Benchmark for Cs2TiP4O13 (P-1)

Volume: calculated: DFT (r2SCAN) 15.97 Å³/atom; hybrid DFT (HSE06) 16.49 Å³/atom | measured: 15.60 Å³/atom (diffraction)